Relaxed structures from a DFT study of interstitial Pt in MgF2 (P42/mnm)

They can include metastable forms and reference structures, such as a clean host or a free molecule. Learned potentials proposed many of the starting structures, and made any amorphous part.

A periodic cell (F52Mg26Pt, charge +4), relaxed in r2SCAN with forces of up to 0.21 eV/Å left:
79
Lattice="9.2388 0 -3.0447 0 4.6194 -9.1341 4.6194 9.2388 0" pbc="T T T"
F 10.486 13.103 -10.798
F 10.236 8.507 -10.7
Mg 11.539 11.278 -10.699
Mg 6.961 7.209 -10.618
F 8.261 9.977 -10.617
F 8.012 5.382 -10.515
Mg 9.411 4.66 -9.19
F 10.616 6.162 -9.235
F 3.299 7.785 -9.159
F 7.97 12.214 -9.151
F 12.487 12.407 -9.2
Pt 2.321 4.622 -9.135
Mg 6.53 4.593 -9.081
F 1.294 6.272 -9.116
F 5.936 6.349 -9.14
F 8.007 7.788 -9.097
Mg 4.631 9.244 -9.135
Mg 9.323 9.207 -9.094
F 5.963 10.704 -9.111
F 10.575 10.712 -9.122
F 8.076 5.386 -7.824
F 1.2 3.8 -7.739
F 3.444 5.454 -7.746
F 5.675 3.745 -7.622
Mg 6.978 7.113 -7.563
F 10.329 8.41 -7.582
F 5.686 8.534 -7.584
F 3.637 9.94 -7.567
F 8.365 9.98 -7.559
F 12.914 10.062 -7.585
Mg 11.543 11.387 -7.55
Mg 2.38 7.245 -7.527
Mg 6.973 11.228 -7.518
F 3.268 3.134 -6.179
F 7.901 3.18 -6.178
Mg 9.152 4.677 -6.161
F 5.927 6.122 -6.192
F 10.505 6.118 -6.159
Mg 4.647 4.58 -6.133
F 7.997 7.75 -6.023
F 3.398 7.762 -6.02
Mg 4.679 9.223 -6.017
Mg 9.35 9.191 -6.022
F 5.905 10.741 -6.025
F 10.599 10.689 -6.006
F 3.617 5.434 -4.652
Mg 2.322 2.314 -4.568
Mg 6.958 2.481 -4.634
F 0.975 3.817 -4.599
F 5.586 3.806 -4.597
F 10.133 3.884 -4.624
F 8.172 5.456 -4.601
Mg 11.523 6.755 -4.618
Mg 6.885 6.93 -4.593
F 12.825 10.121 -4.56
Mg 2.379 6.937 -4.544
F 5.643 8.433 -4.485
F 8.289 10.049 -4.538
F 10.424 8.482 -4.36
F 3.357 3.126 -3.109
F 7.924 3.155 -3.061
Mg 4.583 4.645 -3.121
Mg 9.176 4.66 -3.089
F 5.865 6.107 -3.118
F 10.495 6.076 -3.085
Mg 11.967 9.277 -3.101
F 1.376 1.492 -2.957
F 6.011 1.463 -2.984
F 12.564 7.521 -3.04
Mg 9.091 9.207 -2.99
Mg 4.614 9.287 -3.005
F 3.335 7.746 -2.945
F 7.885 7.706 -2.947
Mg 2.288 2.637 -1.617
F 5.626 3.93 -1.57
F 3.578 5.335 -1.553
Mg 6.882 6.623 -1.609
F 3.445 0.827 -1.395
F 5.819 8.412 -1.387

A periodic cell (F52Mg26Pt, charge +2), relaxed in r2SCAN with forces of up to 0.31 eV/Å left:
79
Lattice="9.2388 0 -3.0447 0 4.6194 -9.1341 4.6194 9.2388 0" pbc="T T T"
Mg 6.972 7.108 -10.679
F 10.18 8.55 -10.681
Mg 11.54 11.388 -10.734
F 10.336 12.995 -10.689
F 8.257 10.177 -10.625
F 8.093 5.376 -10.493
Mg 6.478 4.552 -9.12
Mg 9.372 4.58 -9.122
Pt 3.544 5.246 -9.12
F 10.444 6.167 -9.056
F 1.063 6.269 -9.066
F 6.026 6.345 -9.127
F 3.384 7.344 -9.127
F 7.954 7.876 -9.134
Mg 4.729 9.309 -9.134
Mg 9.243 9.336 -9.111
F 10.618 10.728 -9.119
F 6.018 10.767 -9.12
F 12.468 12.402 -9.143
F 7.929 12.499 -9.122
F 8.071 5.37 -7.766
F 3.638 10.003 -7.656
F 0.985 3.823 -7.643
Mg 11.553 6.96 -7.582
Mg 6.987 7.103 -7.574
F 10.209 8.438 -7.609
F 5.599 8.454 -7.6
F 12.89 10.049 -7.612
F 8.293 10.155 -7.594
Mg 6.934 11.557 -7.562
F 5.711 3.76 -7.55
Mg 2.083 7.05 -7.489
Mg 11.557 11.403 -7.514
F 3.421 5.46 -7.168
F 7.881 3.15 -6.074
F 3.287 3.156 -6.061
Mg 9.172 4.64 -6.105
F 5.979 6.095 -6.146
F 10.536 6.071 -6.132
F 3.201 7.838 -6.093
F 7.911 7.816 -6.06
Mg 4.616 9.226 -6.071
Mg 9.246 9.255 -6.08
F 5.924 10.726 -6.089
Mg 4.705 4.568 -5.995
F 10.575 10.685 -6.024
Mg 2.321 2.289 -4.56
F 10.133 3.868 -4.552
F 8.204 5.499 -4.617
Mg 6.892 6.943 -4.566
Mg 11.531 6.896 -4.596
F 5.563 8.371 -4.565
F 10.242 8.366 -4.614
F 8.308 10.105 -4.567
F 12.861 10.082 -4.562
Mg 6.922 2.304 -4.53
F 5.574 3.736 -4.478
F 0.931 3.761 -4.546
F 3.667 5.505 -4.548
F 1.221 1.485 -3.108
F 7.902 3.216 -3.056
Mg 9.142 4.731 -3.062
F 10.529 6.097 -3.098
F 7.924 7.752 -3.061
Mg 9.334 9.166 -3.116
F 6.014 1.445 -2.966
F 3.17 3.218 -3.014
Mg 4.557 4.643 -3.023
F 5.928 6.093 -3.032
F 12.518 7.73 -3.035
F 3.287 7.751 -3.016
Mg 4.597 9.206 -3.035
Mg 13.761 9.241 -3.038
F 3.451 0.837 -1.945
Mg 2.046 2.382 -1.625
Mg 6.901 6.964 -1.563
F 5.575 3.83 -1.525
F 5.609 8.454 -1.481
F 3.609 5.419 -1.441

A periodic cell (F52Mg26Pt), relaxed in r2SCAN with forces of up to 0.25 eV/Å left:
79
Lattice="9.2388 0 -3.0447 0 4.6194 -9.1341 4.6194 9.2388 0" pbc="T T T"
F 8.372 5.533 -10.672
Mg 6.986 6.971 -10.686
F 8.315 10.116 -10.689
F 10.161 8.348 -10.618
Mg 11.501 11.518 -10.615
F 10.118 12.958 -10.629
Pt 2.338 4.589 -9.13
Mg 9.202 4.605 -9.118
Mg 4.849 4.795 -9.112
F 6.222 6.06 -9.127
F 1.237 6.278 -9.133
F 3.201 7.888 -9.129
F 7.844 7.893 -9.138
Mg 4.619 9.24 -9.127
Mg 9.218 9.265 -9.12
F 6.035 10.591 -9.125
F 10.623 10.625 -9.093
F 8.044 12.145 -9.126
F 12.311 12.535 -9.083
F 5.503 3.727 -7.584
F 8.391 5.584 -7.601
Mg 11.509 6.919 -7.613
Mg 6.984 6.982 -7.573
F 5.527 8.332 -7.595
F 10.086 8.295 -7.612
F 8.311 10.135 -7.562
F 3.706 10.151 -7.589
F 12.974 10.2 -7.603
Mg 11.527 11.556 -7.586
F 4.052 5.873 -7.468
Mg 2.388 7.011 -7.547
Mg 6.847 11.478 -7.542
F 5.177 12.618 -7.477
F 7.818 3.243 -6.08
F 3.166 3.273 -6.106
Mg 9.229 4.615 -6.088
Mg 4.651 4.653 -6.056
F 1.448 5.965 -6.124
F 10.65 5.968 -6.111
F 7.832 7.891 -6.052
F 12.32 7.89 -6.119
Mg 4.615 9.236 -6.065
Mg 9.251 9.245 -6.074
F 10.662 10.616 -6.084
F 6.159 5.971 -6.048
F 3.164 7.929 -6.014
F 6.063 10.55 -6.014
Mg 2.309 2.31 -4.561
Mg 6.952 2.304 -4.577
F 0.856 3.659 -4.565
F 5.504 3.662 -4.563
F 10.169 3.717 -4.596
F 3.742 5.581 -4.56
F 8.394 5.565 -4.553
Mg 6.971 6.942 -4.551
Mg 11.498 6.883 -4.591
F 5.5 8.283 -4.56
F 10.092 8.279 -4.562
F 12.98 10.136 -4.576
F 8.379 10.2 -4.554
F 6.163 1.334 -3.076
F 7.86 3.236 -3.077
F 3.175 3.314 -3.109
Mg 4.624 4.625 -3.056
F 6.074 5.934 -3.107
Mg 13.645 9.068 -3.05
Mg 4.587 9.21 -3.064
F 1.456 1.348 -3.009
Mg 9.264 4.597 -3.047
F 10.638 5.97 -3.023
F 12.264 7.806 -3.041
F 7.799 7.888 -2.998
Mg 9.276 9.258 -3.046
F 5.188 7.994 -1.653
F 4.055 1.252 -1.648
Mg 2.395 2.386 -1.58
Mg 6.856 6.844 -1.572
F 5.536 3.712 -1.531
F 3.712 5.527 -1.525

A periodic cell (F52Mg26Pt, charge -2), relaxed in r2SCAN with forces of up to 0.26 eV/Å left:
79
Lattice="9.2388 0 -3.0447 0 4.6194 -9.1341 4.6194 9.2388 0" pbc="T T T"
F 11.403 9.869 -11.83
F 8.35 5.43 -10.695
Mg 6.997 6.881 -10.687
F 8.365 10.094 -10.671
F 10.063 8.164 -10.597
Mg 11.449 11.485 -10.643
F 10.177 12.943 -10.557
F 1.337 5.94 -9.165
Mg 4.544 4.644 -9.128
Mg 9.212 4.564 -9.129
F 6.261 5.781 -9.129
F 10.595 5.965 -9.098
Pt 4.183 7.471 -9.094
F 7.885 7.732 -9.117
Mg 9.222 9.149 -9.146
Mg 4.133 9.844 -9.086
F 10.609 10.569 -9.117
F 5.913 10.684 -9.149
F 7.836 12.343 -9.144
F 12.387 12.486 -9.1
Mg 4.623 13.778 -9.146
F 8.29 10.077 -7.658
F 5.518 3.663 -7.623
F 8.362 5.453 -7.571
Mg 2.316 6.848 -7.605
Mg 6.976 6.857 -7.599
F 10.144 8.3 -7.614
F 12.948 10.106 -7.589
Mg 6.906 11.481 -7.594
Mg 11.548 11.515 -7.629
F 5.526 12.889 -7.591
F 3.5 5.186 -7.479
F 5.924 8.411 -7.289
F 3.915 10.45 -7.281
F 3.282 3.047 -6.054
F 7.876 3.114 -6.101
Mg 4.62 4.499 -6.071
Mg 9.246 4.525 -6.085
F 6.004 5.937 -6.11
F 10.575 6.001 -6.109
Mg 4.665 9.153 -6.067
Mg 9.208 9.254 -6.134
F 10.576 10.697 -6.143
F 8.013 7.673 -6.012
F 3.201 7.809 -6.002
F 6.068 10.609 -6.01
F 10.363 8.601 -4.746
Mg 6.945 2.235 -4.555
F 0.925 3.649 -4.581
F 5.574 3.65 -4.582
F 10.231 3.696 -4.614
F 8.247 5.338 -4.59
F 3.692 5.438 -4.582
Mg 6.931 6.829 -4.593
Mg 2.298 6.861 -4.57
Mg 11.424 6.984 -4.631
F 8.31 10.024 -4.553
F 12.902 10.015 -4.581
Mg 2.325 2.22 -4.537
F 5.541 8.263 -4.543
F 9.95 6.771 -3.343
F 8.018 3.076 -3.122
F 3.245 3.155 -3.127
Mg 9.422 4.653 -3.055
F 5.975 6.012 -3.1
F 12.488 7.663 -3.051
F 3.201 7.817 -3.109
F 7.725 7.778 -3.086
Mg 9.297 8.991 -3.091
Mg 4.623 9.172 -3.055
F 6.03 1.317 -3.028
F 1.355 1.367 -3.035
Mg 4.647 4.535 -3.035
F 5.91 3.807 -1.812
F 3.675 5.68 -1.759
F 3.587 0.59 -1.68
Mg 6.916 6.845 -1.553
Mg 2.384 2.218 -1.524
F 5.502 8.252 -1.529

A periodic cell (F52Mg26Pt, charge -1, atomic moments summing to 0.9 μB), relaxed in r2SCAN with forces of up to 0.24 eV/Å left:
79
Lattice="9.2388 0 -3.0447 0 4.6194 -9.1341 4.6194 9.2388 0" pbc="T T T"
Mg 6.963 6.956 -10.676
F 8.288 10.061 -10.746
F 10.168 12.973 -10.658
F 8.319 5.509 -10.643
F 10.188 8.411 -10.558
Mg 11.524 11.528 -10.625
Pt 2.31 4.599 -9.119
Mg 9.197 4.598 -9.119
Mg 4.809 4.722 -9.108
F 6.179 6.039 -9.116
F 10.655 5.973 -9.146
F 1.004 6.519 -9.136
F 3.2 7.895 -9.13
F 7.836 7.879 -9.132
Mg 4.621 9.239 -9.127
Mg 9.177 9.318 -9.118
F 6.041 10.582 -9.125
F 10.644 10.629 -9.091
F 8.25 11.938 -9.123
F 12.316 12.524 -9.068
F 8.371 5.574 -7.602
Mg 11.505 6.94 -7.638
Mg 2.332 6.956 -7.599
Mg 6.963 6.965 -7.57
F 5.535 8.331 -7.595
F 10.088 8.318 -7.621
F 3.709 10.153 -7.596
F 12.972 10.188 -7.613
Mg 6.89 11.541 -7.586
Mg 11.528 11.549 -7.583
F 5.542 3.74 -7.545
F 8.268 10.079 -7.509
F 4.068 5.887 -7.432
F 5.154 12.599 -7.446
F 7.836 3.236 -6.08
F 3.193 3.269 -6.076
Mg 9.235 4.635 -6.097
F 10.636 6.011 -6.122
F 12.316 7.898 -6.143
Mg 4.619 9.236 -6.08
Mg 9.248 9.225 -6.067
F 10.646 10.623 -6.085
Mg 4.646 4.662 -6.048
F 6.165 5.963 -6.022
F 7.848 7.848 -6.04
F 3.167 7.914 -6.045
F 6.062 10.57 -6.031
F 10.21 3.777 -4.652
Mg 2.311 2.31 -4.56
Mg 6.953 2.311 -4.583
F 0.867 3.674 -4.564
F 5.509 3.673 -4.552
Mg 11.522 6.898 -4.593
F 5.509 8.28 -4.577
F 10.113 8.289 -4.562
F 12.942 10.122 -4.618
F 8.375 10.186 -4.556
F 8.394 5.543 -4.545
F 3.733 5.581 -4.543
Mg 6.976 6.92 -4.527
F 6.163 1.339 -3.096
F 7.843 3.228 -3.078
F 3.177 3.291 -3.089
F 6.072 5.948 -3.075
F 12.309 7.827 -3.05
Mg 13.69 9.141 -3.057
Mg 4.594 9.199 -3.074
F 1.431 1.35 -3.042
Mg 9.304 4.546 -3.048
Mg 4.622 4.623 -3.041
F 10.647 5.983 -3.032
F 7.828 7.885 -3.02
Mg 9.282 9.263 -3.045
F 4.079 1.263 -1.676
F 5.174 7.981 -1.687
Mg 2.35 2.317 -1.533
F 5.533 3.706 -1.526
F 3.708 5.529 -1.525
Mg 6.91 6.903 -1.521

A periodic cell (F52Mg26Pt, charge +3, atomic moments summing to 1 μB), relaxed in r2SCAN with forces of up to 0.77 eV/Å left:
79
Lattice="9.2388 0 -3.0447 0 4.6194 -9.1341 4.6194 9.2388 0" pbc="T T T"
F 10.505 13.096 -10.812
F 10.237 8.508 -10.671
Mg 11.547 11.282 -10.697
Mg 6.954 7.203 -10.619
F 8.264 9.98 -10.645
F 7.994 5.39 -10.503
Mg 9.411 4.626 -9.201
F 10.583 6.168 -9.2
F 12.454 12.396 -9.17
Pt 2.311 4.637 -9.135
Mg 6.504 4.585 -9.084
F 1.29 6.305 -9.125
F 5.945 6.349 -9.128
F 3.285 7.825 -9.14
F 7.991 7.805 -9.097
Mg 4.631 9.244 -9.135
Mg 9.294 9.235 -9.092
F 5.979 10.663 -9.13
F 10.576 10.709 -9.12
F 7.969 12.183 -9.145
F 8.08 5.381 -7.815
F 3.455 5.465 -7.683
F 5.679 3.742 -7.609
Mg 6.982 7.103 -7.559
F 10.295 8.426 -7.574
F 5.658 8.491 -7.581
F 3.67 9.978 -7.554
F 8.324 10.007 -7.556
F 12.922 10.049 -7.572
F 5.673 12.882 -7.562
Mg 2.353 7.19 -7.547
Mg 6.921 11.3 -7.519
Mg 11.556 11.386 -7.549
F 7.906 3.174 -6.168
Mg 4.617 4.602 -6.153
Mg 9.18 4.649 -6.158
F 5.948 6.111 -6.178
F 10.504 6.116 -6.16
F 3.277 3.135 -6.149
F 3.35 7.785 -6.035
F 7.998 7.752 -6.022
Mg 4.679 9.203 -6.013
Mg 9.321 9.219 -6.025
F 5.954 10.662 -5.995
F 10.595 10.694 -6.015
F 3.633 5.482 -4.652
Mg 2.321 2.314 -4.568
Mg 6.946 2.481 -4.633
F 0.961 3.799 -4.592
F 5.578 3.816 -4.609
F 10.176 3.859 -4.627
F 8.207 5.441 -4.608
Mg 11.52 6.765 -4.623
Mg 6.91 6.912 -4.585
Mg 2.354 6.955 -4.553
F 12.821 10.124 -4.573
F 5.629 8.383 -4.485
F 8.302 10.068 -4.546
F 10.421 8.486 -4.367
F 3.306 3.206 -3.141
F 7.924 3.159 -3.062
Mg 9.208 4.631 -3.091
Mg 4.583 4.664 -3.124
F 5.913 6.081 -3.103
F 10.51 6.062 -3.086
F 12.555 7.518 -3.053
Mg 11.997 9.282 -3.097
F 1.365 1.494 -2.988
F 6.047 1.47 -3.012
F 7.92 7.699 -2.981
F 3.316 7.755 -2.959
Mg 9.089 9.242 -2.981
Mg 4.646 9.265 -2.983
F 3.589 0.984 -1.573
Mg 2.34 2.566 -1.615
F 5.592 3.889 -1.582
F 3.604 5.376 -1.555
Mg 6.909 6.675 -1.592
F 5.809 8.399 -1.453

A periodic cell (F52Mg26Pt, charge +2), relaxed in r2SCAN with forces of up to 0.25 eV/Å left:
79
Lattice="9.2388 0 -3.0447 0 4.6194 -9.1341 4.6194 9.2388 0" pbc="T T T"
F 8.29 10.173 -10.686
F 8.357 5.566 -10.619
Mg 6.884 6.914 -10.649
F 10.023 8.303 -10.635
Mg 11.489 11.554 -10.565
F 10.058 12.936 -10.618
Mg 4.427 4.76 -9.258
Mg 9.047 9.23 -9.182
F 7.668 12.577 -9.179
Mg 0.053 4.581 -9.066
Mg 9.284 4.695 -9.107
F 1.431 6.019 -9.135
F 6.004 5.952 -9.122
F 7.744 7.833 -9.12
F 3.185 7.939 -9.1
Mg 4.605 9.293 -9.063
F 10.635 10.447 -9.14
F 6.079 10.584 -9.084
F 7.749 3.327 -8.938
F 5.068 3.661 -7.849
F 8.463 5.645 -7.556
F 3.67 5.714 -7.645
Mg 6.888 6.891 -7.621
Mg 2.24 7.044 -7.626
F 5.477 8.271 -7.609
F 10.096 8.315 -7.603
Mg 11.471 9.692 -7.599
F 8.382 10.187 -7.583
Mg 6.952 11.587 -7.608
F 0.87 3.675 -7.525
F 3.76 10.227 -7.499
Pt 6.843 3.37 -7.106
Mg 4.435 4.75 -6.166
F 12.362 8.063 -6.223
F 3.195 3.289 -6.063
F 1.492 6.038 -6.089
F 5.955 5.995 -6.118
F 7.733 7.822 -6.096
Mg 4.795 9.238 -6.089
F 6.154 10.609 -6.085
Mg 9.43 4.705 -6.042
F 10.784 6.058 -6.018
Mg 9.057 9.187 -6.001
F 8.382 3.019 -5.909
F 3.085 8.086 -5.919
F 10.732 10.244 -5.918
F 5.871 3.516 -5.295
F 0.984 3.8 -4.569
F 8.343 5.513 -4.61
Mg 6.926 6.86 -4.565
F 5.538 8.231 -4.553
Mg 7.058 2.085 -4.5
Mg 2.318 2.345 -4.547
F 10.261 3.815 -4.495
F 3.796 5.523 -4.513
Mg 2.334 6.826 -4.54
Mg 11.54 7.023 -4.46
F 10.01 8.22 -4.532
F 13.065 10.045 -4.529
F 4.007 10.186 -4.547
F 8.327 10.191 -4.526
F 7.776 3.224 -3.068
F 3.252 3.304 -3.063
F 6.043 5.908 -3.069
F 1.48 1.43 -3.006
F 6.012 1.361 -3.039
Mg 9.218 4.639 -3.044
F 10.638 6.03 -2.976
F 7.753 7.846 -3.039
Mg 4.823 9.213 -2.998
Mg 9.197 9.207 -3.038
Mg 4.54 4.719 -2.875
F 12.401 7.907 -2.927
F 3.701 1.025 -1.622
Mg 2.323 2.387 -1.504
F 5.468 3.706 -1.487
Mg 6.893 6.896 -1.52
F 5.454 8.191 -1.487
F 3.743 5.686 -1.424

A periodic cell (F52Mg26Pt, charge +2), relaxed in r2SCAN with forces of up to 0.26 eV/Å left:
79
Lattice="9.2388 0 -3.0447 0 4.6194 -9.1341 4.6194 9.2388 0" pbc="T T T"
Mg 11.559 11.386 -10.768
F 10.261 12.923 -10.804
Mg 6.996 7.061 -10.686
F 10.168 8.553 -10.683
F 8.211 5.464 -10.602
F 8.272 10.208 -10.642
F 12.337 12.528 -9.151
Mg 6.088 4.383 -9.136
Mg 9.285 4.638 -9.128
Pt 3.49 5.255 -9.131
F 6.123 6.225 -9.136
F 10.457 6.165 -9.059
F 1.103 6.264 -9.101
F 3.386 7.331 -9.135
F 7.925 7.904 -9.144
Mg 4.746 9.307 -9.139
Mg 9.231 9.351 -9.123
F 6.029 10.76 -9.132
F 10.612 10.768 -9.131
F 7.923 12.51 -9.13
F 8.189 5.46 -7.666
F 3.663 10.016 -7.656
F 0.962 3.812 -7.627
Mg 11.543 6.961 -7.583
Mg 7.009 7.057 -7.584
F 5.58 8.39 -7.63
F 10.199 8.443 -7.63
F 12.907 10.068 -7.646
F 8.302 10.19 -7.61
Mg 6.912 11.562 -7.56
F 5.639 3.691 -7.458
Mg 2.065 7.059 -7.487
Mg 11.574 11.407 -7.498
F 3.411 5.462 -7.19
F 5.963 6.072 -6.15
F 3.252 3.172 -6.063
F 7.879 3.156 -6.069
Mg 9.178 4.652 -6.119
F 10.569 6.055 -6.128
F 3.193 7.838 -6.1
F 7.87 7.849 -6.066
Mg 4.628 9.193 -6.088
Mg 9.232 9.258 -6.106
F 5.935 10.681 -6.11
Mg 4.665 4.575 -5.961
F 10.603 10.648 -6.021
Mg 2.287 2.297 -4.585
F 0.888 3.735 -4.59
F 10.117 3.861 -4.565
F 8.215 5.518 -4.621
Mg 6.878 6.931 -4.584
Mg 11.535 6.897 -4.606
F 5.539 8.347 -4.564
F 10.209 8.343 -4.639
F 8.298 10.129 -4.596
F 12.877 10.095 -4.571
Mg 6.92 2.303 -4.529
F 5.552 3.717 -4.476
F 3.668 5.514 -4.53
Mg 9.292 9.179 -3.171
F 1.22 1.48 -3.123
F 7.884 3.233 -3.063
Mg 9.136 4.733 -3.076
F 10.562 6.058 -3.118
F 12.519 7.74 -3.054
F 7.88 7.774 -3.086
F 6.003 1.423 -2.979
F 3.149 3.226 -3.035
Mg 4.561 4.621 -3.013
F 5.931 6.064 -3.036
F 3.273 7.775 -3.024
Mg 4.591 9.213 -3.046
Mg 13.767 9.25 -3.043
F 3.435 0.841 -1.944
Mg 2.038 2.397 -1.651
Mg 6.891 6.96 -1.585
F 5.561 3.77 -1.514
F 5.609 8.454 -1.487
F 3.631 5.422 -1.444

A periodic cell (F52Mg26Pt, charge -1, atomic moments summing to 0.9 μB), relaxed in r2SCAN with forces of up to 0.13 eV/Å left:
79
Lattice="9.2388 0 -3.0447 0 4.6194 -9.1341 4.6194 9.2388 0" pbc="T T T"
Mg 9.237 4.612 -12.158
Mg 11.563 11.535 -10.698
F 10.195 12.998 -10.651
F 8.293 5.487 -10.645
Mg 6.921 6.942 -10.614
F 10.192 8.346 -10.635
F 8.301 10.124 -10.637
F 10.638 6.008 -9.161
F 5.918 6.089 -9.161
F 3.228 7.823 -9.15
F 10.555 10.782 -9.219
F 12.549 12.308 -9.211
Mg 4.63 4.607 -9.128
Mg 9.225 4.582 -9.136
F 1.393 6.014 -9.112
F 7.867 7.838 -9.125
Mg 4.636 9.236 -9.122
Mg 9.268 9.274 -9.123
F 6.04 10.646 -9.094
F 7.859 12.447 -9.133
F 7.933 5.13 -7.805
F 10.548 8.748 -7.773
F 5.505 8.3 -7.656
Mg 11.56 11.534 -7.658
F 0.952 3.724 -7.612
F 5.543 3.712 -7.619
F 3.701 5.488 -7.614
Mg 2.333 6.917 -7.617
Mg 6.916 6.886 -7.621
F 3.689 10.088 -7.603
F 12.959 10.131 -7.619
F 8.367 10.185 -7.603
Mg 6.949 11.554 -7.596
Pt 9.291 6.903 -6.319
F 7.865 3.075 -6.066
F 3.238 3.215 -6.066
Mg 4.654 4.606 -6.087
F 6.004 6.037 -6.085
F 3.308 7.774 -6.141
Mg 4.667 9.204 -6.08
F 6.022 10.65 -6.084
F 10.603 10.79 -6.062
Mg 9.182 4.439 -6.042
F 11.125 5.555 -6.022
F 7.417 8.237 -6.01
Mg 9.32 9.385 -6.043
Mg 2.308 2.315 -4.551
F 0.881 3.664 -4.572
F 3.774 5.56 -4.626
Mg 11.533 6.945 -4.573
Mg 2.356 6.971 -4.595
Mg 6.917 2.318 -4.499
F 10.113 3.633 -4.501
F 5.54 3.743 -4.522
Mg 6.925 6.903 -4.548
F 5.468 8.299 -4.486
F 12.927 10.128 -4.532
F 8.349 10.203 -4.509
F 8.061 5.239 -4.39
F 10.414 8.638 -4.399
F 10.589 6.034 -3.063
F 1.383 1.409 -3.033
F 5.952 1.51 -2.965
F 7.903 3.113 -2.964
F 3.234 3.2 -3.015
Mg 9.225 4.579 -2.997
Mg 4.571 4.674 -3.022
F 5.965 6.078 -2.998
F 3.251 7.812 -3.022
F 7.888 7.816 -3.038
F 12.52 7.791 -3.032
Mg 4.596 9.245 -3.018
Mg 9.248 9.28 -3.002
F 3.661 0.871 -1.495
Mg 2.307 2.293 -1.506
F 5.555 3.763 -1.522
Mg 6.924 6.929 -1.508
F 5.563 8.367 -1.5
F 3.783 5.582 -1.429

A periodic cell (F52Mg26Pt, charge -1, atomic moments summing to 0.9 μB), relaxed in r2SCAN with forces of up to 0.14 eV/Å left:
79
Lattice="9.2388 0 -3.0447 0 4.6194 -9.1341 4.6194 9.2388 0" pbc="T T T"
F 8.234 5.357 -10.763
Mg 6.965 6.879 -10.663
F 10.272 8.359 -10.734
F 8.384 10.159 -10.72
Mg 11.579 11.563 -10.67
F 10.165 12.953 -10.652
F 8.279 7.348 -9.316
F 5.59 11.051 -9.339
F 3.215 7.84 -9.187
Mg 9.334 9.142 -9.208
Mg 4.602 9.283 -9.173
F 10.682 10.614 -9.185
Mg 4.649 4.621 -9.129
Mg 9.201 4.677 -9.133
F 1.417 6.021 -9.114
F 6.056 6 -9.129
F 10.665 6.031 -9.134
F 12.465 12.443 -9.116
F 7.816 12.515 -9.131
Pt 7.096 9.337 -7.997
F 5.572 3.743 -7.591
F 0.932 3.835 -7.575
F 8.288 5.417 -7.561
F 3.731 5.513 -7.602
Mg 7.007 6.844 -7.567
Mg 2.38 6.939 -7.61
Mg 11.55 6.927 -7.592
F 5.171 7.999 -7.556
F 10.206 8.376 -7.591
F 3.696 10.129 -7.617
F 12.914 10.116 -7.605
Mg 11.515 11.506 -7.597
Mg 6.915 11.754 -7.523
F 8.783 10.703 -7.399
F 7.865 3.183 -6.083
Mg 4.653 4.641 -6.066
Mg 9.238 4.606 -6.061
F 10.606 6.049 -6.084
Mg 9.236 9.238 -6.081
Mg 4.627 9.263 -6.093
F 3.18 3.359 -5.984
F 6.056 5.994 -6.034
F 3.18 7.864 -6.031
F 10.758 10.574 -5.998
F 8.064 7.603 -5.916
F 5.824 10.872 -5.945
F 5.559 3.705 -4.561
F 10.176 3.702 -4.576
Mg 11.549 6.93 -4.578
F 5.58 8.355 -4.584
F 8.293 10.148 -4.559
F 12.984 10.144 -4.555
Mg 6.972 2.301 -4.542
Mg 2.298 2.363 -4.527
F 0.944 3.803 -4.53
F 8.3 5.433 -4.52
F 3.742 5.556 -4.544
Mg 6.951 6.9 -4.513
F 10.197 8.364 -4.534
Mg 9.282 4.602 -3.056
F 10.643 6.037 -3.062
F 12.48 7.808 -3.083
Mg 4.622 9.264 -3.071
F 5.996 1.421 -3.048
F 1.377 1.453 -3.045
F 3.256 3.193 -3.03
F 7.89 3.184 -3.03
Mg 4.634 4.604 -3.044
F 6.012 6.021 -3.024
F 3.26 7.822 -3.031
F 7.878 7.82 -3.024
Mg 9.245 9.242 -3.049
F 3.615 5.452 -1.589
F 5.638 8.465 -1.621
F 3.725 0.905 -1.518
Mg 2.314 2.29 -1.516
F 5.557 3.698 -1.543
Mg 6.939 6.931 -1.501
Mg 4.665 9.187 -0.045
